First-principles data

* Hf2TiSnZn2N2 (Amm2, No. 38): PET-OMAD-S (machine-learned potential) G_VRH 49.58 GPa, VRH-averaged elastic modulus E 129.4 GPa, maximum zone-centre phonon frequency ω_max of the modelled cell 457.8 cm-1, νH 0.305, speed of sound (longitudinal, polycrystalline) 4.247 km/s, transverse acoustic velocity vT in polycrystalline form 2.251 km/s
* MnAu4Al2 (I4/mmm, No. 139): GGA-PBEsol N(E) within ~0.4 eV of EF 0.414 states/eV per atom, largest local spin magnetic moment μ_spin 3.553 μB
* Cs5AuAs2 (R-3m, No. 166), point defect Ni_Au, 1 out of 4: PET-OMat-S (machine-learned potential) ΔE_sub 1.45 eV
* Ta2WVS8 (P-6m2, No. 187), point defect Bi_Ta, 1 out of 6: rVV10 ΔE_sub 4.84 eV
* cubic CaGeO3 perovskite: AFQMC cell volume per atom 10.4 Å³/atom; vs lab value: CaGeO3 (Pnma): volume = 10.32 Å³/atom (diffraction)
* Co8PdS8 (I4/mmm, No. 139), point defect Sn_Co, 1 out of 16: HSE (remark: doubtful: the cell isn't fully relaxed) N(E) within ~0.4 eV of EF 0.255 states/eV per atom
* Ba2CuO4 (I4/mmm, No. 139): HSE (remark: doubtful: it includes the strain energy of another functional's geometry) enthalpy of formation -1.59 eV per atom
* PdNi3B2 (Fmm2, No. 42), (110) slab, t_film = 7.5 Å: r²SCAN workfunction 4.87 eV